{"formula": "Cs2RhF4Cl2(100) surface", "sg": "I4/mmm", "case": "10.4 Å slab", "xc": "r2SCAN+D3(BJ)-ATM", "surface energy γ [J/m2]": 0.22}
{"formula": "Ru2CoAl3", "sg": "P4/nmm", "xc": "SevenNet-0 (machine-learned potential)", "bulk elastic modulus [GPa]": 188}
{"formula": "TlBi2Cl7", "sg": "P-1", "case": "neutral Cl vacancy (V_Cl) (site 5 of 7), 40-atom supercell", "xc": "DD-r2SCANH", "calculated largest gap near EF [eV]": 2.636, "calculated HOMO-LUMO energy gap ΔEHL [eV]": 2.093, "net spin magnetisation per cell [μB]": 1, "highest spin moment of any atom [μB]": 0.355}
{"formula": "Pb5SnTe6", "sg": "P2/m", "case": "Se-for-Te substitution (Se_Te) (site 2 of 4), 1 out of 12", "xc": "r2SCAN+rVV10", "remark": "doubtful: it includes the strain energy of another functional's geometry", "substitution energy [eV]": -0.21}
{"formula": "LaNi3Cu", "sg": "Imma", "case": "neutral Ni vacancy (6-fold site), 30-atom cell", "xc": "MS-PBEl", "electronic density of states near the Fermi level (within about 0.4 eV) [states/eV per atom]": 0.864}
{"formula": "hexagonal nickel nitride", "case": "Mg-for-Ni substitution (Mg_Ni), 1 out of 18", "xc": "r2SCAN+rVV10", "remark": "doubtful: it includes the strain energy of another functional's geometry", "substitution energy [eV]": -0.54}
{"formula": "BaY3Ru", "sg": "P63/mmc", "case": "neutral Ru vacancy (V_Ru), 30-atom supercell", "xc": "r2SCAN+D3(BJ)", "electronic density of states near the Fermi level (within about 0.4 eV) [states/eV per atom]": 1.005}
{"formula": "Zn5SSe4", "sg": "I-4", "xc": "optB88-vdW", "calculated largest gap near EF [eV]": 1.347, "calculated HOMO-LUMO energy gap ΔEHL [eV]": 1.347, "measured": "ZnS0.2Se0.8 (P63mc): band gap 2.84 eV (nanostructure, UV-vis absorption edge)"}
{"formula": "HfCo2Ni2Ga3", "sg": "P-4m2", "xc": "TM", "mean atomic volume [Å³/atom]": 12.5}
{"formula": "Nb4GaSb2(101) surface", "sg": "I4/mcm", "case": "6.7 Å slab", "xc": "HSE06 hybrid DFT", "work function Φ [eV]": 4.05}
{"formula": "Y4ZnAl", "case": "(101) film, about 10 Å thick, with Lu for the outermost Y", "xc": "DFT (PBEsol)", "mean distance to the closest neighbouring atom [angstrom]": 3.008, "z_max − z_min of the atomic positions [angstrom]": 8.931, "distance from a substituent to the closest unsubstituted atom of the slab [angstrom]": 2.911}
{"formula": "ScPtPdIn(110) surface", "sg": "F-43m", "case": "4.6 Å slab", "xc": "DFT (PBEsol)", "surface energy γ [J/m2]": 1.27}
{"formula": "PbCdSnTe3(010) surface", "sg": "Imm2", "case": "6.3 Å slab", "xc": "DFT-LDA", "ionization potential [eV]": 4.61}
{"formula": "double perovskite strontium aluminum tantalate", "case": "Hg-for-Al substitution (Hg_Al), 1 out of 4", "xc": "r2SCAN meta-GGA", "remark": "doubtful", "net spin magnetisation per cell [μB]": 0.999, "highest spin moment of any atom [μB]": 0.251}
{"formula": "Ta5Pt(010) surface", "sg": "Cmmm", "case": "13.5 Å slab", "xc": "EAM (force field)", "surface energy γ [J/m2]": 2.09}
{"formula": "Li2Ta3N5", "sg": "C2/m", "xc": "r2SCAN meta-GGA", "electronic density of states near the Fermi level (within about 0.4 eV) [states/eV per atom]": 0.166}
{"formula": "CdSnAsSb", "sg": "R3m", "case": "(11-20) surface, 8.9 Å film", "xc": "r2SCAN+SOC", "calculated lowest direct bandgap [eV]": 0.685}
{"formula": "Li2TeF6", "sg": "P-31m", "xc": "r2SCAN meta-GGA", "remark": "doubtful", "electron effective mass [m0]": 1.68}
{"formula": "aluminium vanadate (AlVO4)", "sg": "Cmcm", "xc": "HSE06 hybrid DFT", "remark": "doubtful: it includes the strain energy of another functional's geometry", "formation energy [eV per atom]": -2.73}
{"formula": "iron(II) niobate (FeNb2O6)", "sg": "C2/m", "case": "(001) surface, 11.9 Å slab", "xc": "r2SCAN+rVV10", "electron affinity (EA) [eV]": 2.89}
{"formula": "Pd2AuCuSn4", "sg": "P-3m1", "xc": "DFT (PBEsol)", "lowest zone-centre optic mode frequency (negative when imaginary) [cm^-1]": 58.78}
{"formula": "GaAl2P3", "sg": "P3m1", "case": "neutral P vacancy (V_P) (next to 3 Al and 1 Ga), pure-element reservoirs, 24-atom supercell", "xc": "r2SCAN+D3(BJ)", "remark": "doubtful: it includes the strain energy of another functional's geometry", "defect formation enthalpy ΔHf [eV]": 4.49}
{"formula": "D019 WIr3", "case": "Sn-for-W substitution (Sn_W), 1 out of 6", "xc": "vdW-DF-cx", "electronic density of states near the Fermi level (within about 0.4 eV) [states/eV per atom]": 0.492}
{"formula": "Mo2SSe2Te", "case": "freestanding sheet", "xc": "r2SCAN meta-GGA", "remark": "doubtful", "ionization potential [eV]": 5.59}